Simulation summary

Q: What does DFT (r2SCAN) give for rhombohedral Al2 As5 B1 Ga2 (R3m, rhombohedral)?
A: The volume per atom is 21 Å³/atom.

Task: estimate the hybrid DFT (HSE06) result for monoclinic N2 O3 Y6 (C2/m, monoclinic).
Answer: volume per atom 16 Å³/atom

Task: estimate the HSE06+D3(BJ) result for tetragonal Hf3 Te2 (I4/mmm, tetragonal) (+2.25% [100] uniaxial strain).
Answer: DOS within ~0.2 eV of E_F 0.301 states/eV per atom

Task: estimate the hybrid DFT (HSE06) result for tetragonal Ta1 W7 (I4/mmm, tetragonal).
Answer: DOS within ~0.2 eV of E_F 0.264 states/eV per atom, Voigt–Reuss–Hill shear modulus 157.0 GPa, polycrystalline Young's modulus (Hill) 403.9 GPa, C11 521.4 GPa, C12 234.4 GPa and C13 191.6 GPa

Task: estimate the DFT (r2SCAN) result for hexagonal Cu1 La3 S7 Zr1 (P63, hexagonal) ((10-10) plane strained biaxially by +2.4%, remaining dimensions unchanged).
Answer: electron effective mass 0.90 m0

Q: What does DFT (PBEsol) give for NaAgTa2N4 (P1) (remark: doubtful: it relaxed to a cell whose proportions differ from the given one's by over 8%)?
A: The reciprocal of the direction-averaged inverse hole effective mass is 1.245 m0 and the energy relative to the I-4 ordering is 1.008 meV atom⁻¹.

Q: What does optB88-vdW give for Nb3TiSi2Sn2 (P-3m1) (P-3m1 order with 5% unlike pairs) (remark: doubtful: it includes the strain energy of another functional's geometry)?
A: The formation energy from the elements is -0.2 eV atom⁻¹.

Q: What does vdW-DF3-opt2 give for rhombohedral Ag1 In4 Ni2 (R-3m, rhombohedral)?
A: The volume per atom is 20 Å³/atom.

Q: What does hybrid DFT (HSE06) give for Sn3GeSi2 (C222)?
A: The theoretical bandgap is 0.7 eV.

Q: What does DFT (r2SCAN) give for V5Ru2Fe (I4/mmm) (+2% uniaxial strain along [001], other dimensions held)?
A: The mean nearest-neighbour (NN) spacing is 2.545 Å, the smallest first-neighbour distance of vanadium is 2.529 Å and the longest V–neighbour distance in the first coordination sphere is 3.150 Å.

Q: What does r2SCAN+D3(BJ) give for trigonal F1 Ga1 S1 (P3m1, trigonal)?
A: The electron effective mass is 0.28 m0.

Task: estimate the DFT (PBEsol) result for tetragonal Cd3 Se5 Zn2 (I-4m2, tetragonal).
Answer: formation energy from the elements -0.6 eV atom⁻¹

Task: estimate the LDA+SOC result for MgPbZn4Te6 (P3m1) (remark: doubtful: it includes the strain energy of another functional's geometry).
Answer: formation energy from the elements -0.3 eV atom⁻¹

Q: What does DFT (r2SCAN) give for orthorhombic Fe3 Mn1 Ni1 Pd3 (Pmm2, orthorhombic)?
A: The net magnetic moment μ is 1.9 Bohr magnetons per atom.

Task: estimate the DFT (r2SCAN) result for tetragonal In1 N1 Ni2 Sc1 (P4/mmm, tetragonal).
Answer: bulk modulus B_0 146 GPa

Q: What does BEEF-vdW give for Mn12Ge5 (R32) (remark: doubtful: it includes the strain energy of another functional's geometry)?
A: The formation energy from the elements is 0.0 eV atom⁻¹.

Task: estimate the SevenNet-l3i5 (machine-learned potential) result for hexagonal close-packed Lu (under uniaxial strain of +1.5% in the [11-20] direction, other dimensions fixed).
Answer: elastic strain energy 1.242 meV atom⁻¹ and uniaxial stress (tension positive) 0.884 GPa

Q: What does M08-SO give for CdTiO3 (Pnma) (+1.6% uniaxial strain along [001])?
A: The theoretical bandgap is 6.9 eV.
Experiment gives unstrained CdTiO3 (Pnma) a band gap of 2.8 eV (powder, diffuse reflectance).

Q: What does DD-PBE0 give for monoclinic C8H32B6CrO2 (P21/c, monoclinic) (external pressure of 4.5 GPa) (remark: not the ground state; doubtful: the run may have ended in a false, metastable or unconverged electronic or spin state)?
A: The net magnetic moment μ is 0.0 Bohr magnetons per atom.

Q: What does DFT (PBEsol) give for orthorhombic Co2 Fe3 Mn1 Ni2 (Amm2, orthorhombic) (external pressure of 20 GPa)?
A: The net magnetic moment μ is 1.0 Bohr magnetons per atom.

Task: estimate the DFT (r2SCAN) result for cubic Au2 Cu1 Sn1 (Fm-3m, cubic) (external pressure of 4 GPa).
Answer: DOS within ~0.2 eV of E_F 0.257 states/eV per atom and Fermi-surface average of v_F 9.943 10⁵ m/s

Task: estimate the DFT (PBEsol) result for hexagonal Ir6 Ta1 Ti1 (P-6m2, hexagonal).
Answer: volume per atom 14 Å³/atom

Q: What does MGGAC give for rhombohedral Bi2 Se3 (R-3m, rhombohedral) (remark: doubtful: the average over energy may be far from the value at the Fermi level itself, and can even change the other way)?
A: The DOS within ~0.2 eV of E_F is 0.169 states/eV per atom.

Task: estimate the hybrid DFT (HSE06) result for CsInMo2O8 (P-3m1).
Answer: theoretical minimum direct band gap 5.872 eV